GGA-PBEsol gives NbNi2Si2 (space group I4/mmm) (remark: without LO-TO splitting) a highest zone-center phonon frequency of 552 cm⁻¹.
HSE gives monoclinic Ba4AsI5 (space group C2/m) (lattice parameters set to Pb4AsI5 values) (remark: without LO-TO splitting) a highest zone-center phonon frequency of 162 cm⁻¹.
r²SCAN predicts that trigonal PdAu2InSb (space group P3m1) (lattice parameters set to PdNi2InSb values) (remark: without LO-TO splitting) has a highest zone-center phonon frequency of 253 cm⁻¹.
GGA-PBEsol predicts that Ga2AlP2As (space group Imm2) (remark: without LO-TO splitting) has a highest zone-center phonon frequency of 427 cm⁻¹.
GGA-PBEsol gives tetragonal ZnSnBi2 (space group I-42d) (-0.75% strain applied along the [001] axis) (remark: without LO-TO splitting) a highest zone-center phonon frequency of 170 cm⁻¹.
As measured, BiVO4 (I41/amd) has a highest zone-centre phonon of 858 cm⁻¹ (Raman). r²SCAN gives zircon-type bismuth orthovanadate (remark: without LO-TO splitting) a highest zone-center phonon frequency of 877 cm⁻¹.
MACE-MPA-0 (machine-learned potential) gives rhombohedral Sc2NO (space group R-3m) (remark: without LO-TO splitting) a highest zone-center phonon frequency of 496 cm⁻¹.
r2SCAN+rVV10 gives Ge2S3 (space group R-3) (remark: without LO-TO splitting) a highest zone-center phonon frequency of 314 cm⁻¹.
SevenNet-0 (machine-learned potential) predicts that omega-molybdenum (remark: without LO-TO splitting) has a highest zone-center phonon frequency of 130 cm⁻¹.
GGA-PBEsol predicts that Sr4CdHgAs4 (space group Cm) (+0.5% biaxial strain in the (001) plane) (remark: without LO-TO splitting) has a highest zone-center phonon frequency of 179 cm⁻¹.
LDA+SOC predicts that rhombohedral vanadium monoxide (VO) (space group R-3m) (remark: without LO-TO splitting) has a highest zone-center phonon frequency of 411 cm⁻¹.
r2SCAN+D3(BJ) gives rhombohedral Cu2TeBr6 (space group R-3) ([1-100] axis strained by +2.4%, remaining dimensions unchanged) (remark: without LO-TO splitting) a highest zone-center phonon frequency of 205 cm⁻¹.
In the lab, unstrained CdTe (F-43m) shows a highest zone-centre phonon of 141 cm⁻¹ (Raman scattering). SevenNet-l3i5 (machine-learned potential) predicts that wurtzite CdTe (space group P63mc) (+1% biaxial strain in the (11-20) plane) (remark: without LO-TO splitting) has a highest zone-center phonon frequency of 129 cm⁻¹.
HISS gives VCu7 (space group Fm-3m) (remark: without LO-TO splitting) a highest zone-center phonon frequency of 273 cm⁻¹.
GGA-PBEsol gives cubic silver tetracyanoborate (AgBC4N4) (space group P-43m) (-2% strain applied along the [001] axis) (remark: without LO-TO splitting) a highest zone-center phonon frequency of 2270 cm⁻¹.
SevenNet-l3i5 (machine-learned potential) gives monoclinic CaPbCdO2Cl2 (space group Cm) (remark: without LO-TO splitting) a highest zone-center phonon frequency of 490 cm⁻¹.
rVV10 gives ScSb3Se2Te4 (space group R3m) (remark: without LO-TO splitting) a highest zone-center phonon frequency of 220 cm⁻¹.
GGA-PBEsol predicts that Sr2AuO2Br (space group R-3m) (on the lattice of Ba2AuO2Br) (remark: without LO-TO splitting) has a highest zone-center phonon frequency of 569 cm⁻¹.
In the lab, unstrained AlAs (zinc blende, F-43m) shows a highest zone-centre phonon of 363 cm⁻¹ (Raman). GGA-PBEsol predicts that SC16 aluminum arsenide (lattice parameters set to GaAs values) (remark: without LO-TO splitting) has a highest zone-center phonon frequency of 346 cm⁻¹.
GGA-PBEsol gives Sr2Li2HfSe5 (space group C2/m) (-1% biaxial strain in the (001) plane) (remark: without LO-TO splitting) a highest zone-center phonon frequency of 428 cm⁻¹.
optPBE-vdW predicts that InGaSe2Te (space group Cm) (-2.25% biaxial strain in the (001) plane, other dimensions held) (remark: without LO-TO splitting) has a highest zone-center phonon frequency of 280 cm⁻¹.
In the lab, unstrained LiIO3 (P63) shows a highest zone-centre phonon of 848 cm⁻¹ (single crystal, E1 polar mode, Raman). PET-OMAD-S+D3(BJ) (machine-learned potential) predicts that hexagonal lithium iodate (+0.8% (0001) biaxial strain) (remark: without LO-TO splitting) has a highest zone-center phonon frequency of 729 cm⁻¹.
r²SCAN predicts that orthorhombic CdHg2Se2Te (space group Cmc21) (remark: without LO-TO splitting) has a highest zone-center phonon frequency of 181 cm⁻¹.
PET-OMAD-S (machine-learned potential) predicts that hexagonal Hf5TiS6 (space group P-62m) (remark: without LO-TO splitting) has a highest zone-center phonon frequency of 367 cm⁻¹.